Simulation summary

Compound & Symmetry & Case & Functional & Remark & Result & measured \\
\hline
NaAsTe2 & Cc, monoclinic & - & r²SCAN+rVV10 & - & calculated minimum vertical gap between the valence and conduction bands 1.07 eV & - \\
SrB2O4 & R-3, rhombohedral & - & r²SCAN+rVV10 & - & calculated minimum vertical gap between the valence and conduction bands 5.17 eV & - \\
LiAlSi & F-43m & - & r2SCAN & - & calculated minimum vertical gap between the valence and conduction bands 1.96 eV & - \\
Na2AgAs & Cmcm, orthorhombic & - & HSE06 & - & calculated minimum vertical gap between the valence and conduction bands 1.25 eV & - \\
Ca2SnAsBr5 & P3m1 & - & HSE06 & - & calculated minimum vertical gap between the valence and conduction bands 1.95 eV & - \\
Ba2PbO3 & Immm, orthorhombic & - & HSE06 & - & calculated minimum vertical gap between the valence and conduction bands 3.26 eV & - \\
K2Hf(BO3)2 & R-3m, rhombohedral & - & HSE06 & - & calculated minimum vertical gap between the valence and conduction bands 5.84 eV; calculated fundamental gap including spin–orbit effects 5.83 eV & - \\
CaCd2P2 & P-3m1, trigonal & - & HSE06 & - & calculated minimum vertical gap between the valence and conduction bands 1.65 eV & band gap = 1.58 eV (powder, photoluminescence) \\
GeF2 & P212121, orthorhombic & - & HSE06 & - & calculated minimum vertical gap between the valence and conduction bands 5.56 eV & - \\
CsYHgSe3 & Cmcm, orthorhombic & - & HSE06 & - & calculated minimum vertical gap between the valence and conduction bands 2.36 eV & optical gap = 2.54 eV (orthorhombic, single crystal, (001) face) \\
Nd2Ti2O7 & P-1 & - & HSE06 & 4f levels left out & calculated minimum vertical gap between the valence and conduction bands 4.61 eV & - \\
SnPO3F & Cc & - & PBEsol & - & calculated minimum vertical gap between the valence and conduction bands 4.18 eV & - \\
Li2CdSiTe4 & P-42m, tetragonal & - & HSE06 & - & calculated minimum vertical gap between the valence and conduction bands 1.50 eV; density ρ 4.48 g/cm^3 & - \\
Rb3Tl2Cl5 & P4/mmm, tetragonal & - & r²SCAN+rVV10 & - & calculated minimum vertical gap between the valence and conduction bands 3.53 eV & - \\
RbLi2AcF6 & Fm-3m, cubic & no spin & r2SCAN & - & calculated minimum vertical gap between the valence and conduction bands 7.70 eV & - \\
Cs2TeSeS & Cc, monoclinic & - & HSE06 & - & calculated minimum vertical gap between the valence and conduction bands 1.83 eV & - \\